Calculated properties

According to r²SCAN, BaRe2C2 (I4/mmm) has an enthalpy of formation of 0.24 eV atom⁻¹. At the r²SCAN0 level, calcium-ferrite-type CaGa<sub>2</sub>O<sub>4</sub> shows a theoretical energy gap of 6.56 eV. According to r²SCAN, the (112) surface of KSr3Ta4O12 (P4/mmm) has a surface energy σ of 1.35 J m-2. At the AMSET without the carriers' screening of phonons (r²SCAN's bands fitted to HSE06's, with spin-orbit coupling) level, Bi2Nb3Te5 (I-43m) (temperature: 600, bands: hse06, carriers: holes, doping: 19) shows a hole mobility at 600 K (AMSET) of 93 cm² V⁻¹ s⁻¹, a hole mobility μ<sub>h</sub> at 600 K along the second-highest-mobility axis (AMSET) of 93 cm² V⁻¹ s⁻¹, a relative contribution of polar optical phonons to hole scattering in the pure crystal at 600 K of 93 %, a Fröhlich scattering rate for holes in the pristine material at 600 K of 16.8 per ps, an AMSET-calculated mobility at 600 K for a hole concentration of 10¹⁹ cm⁻³ of 71 cm² V⁻¹ s⁻¹ and an AMSET-predicted p-type electrical conductivity at a carrier density of 10¹⁹ cm⁻³ and T = 600 K of 114 S/cm. At the r²SCAN+U+rVV10 level, MgNiGeO4 (Imma) shows a magnetic moment per atom of 0.00 Bohr magnetons per atom. At the HSE06+D3 level, tin monosulfide (Pnma, No. 62) shows a V/N of 22.9 Å3/atom. Measurements on SnS (Pnma) find a volume of 24.54 Å³/atom (diffraction). At the r²SCAN+rVV10 level, MgGaGeAs3 (Cc) shows a rigidity modulus of 33 GPa and an E-modulus of 84 GPa. At the r²SCAN level, MnSc2S4 (Fd-3m) shows an enthalpy of formation of -1.90 eV atom⁻¹.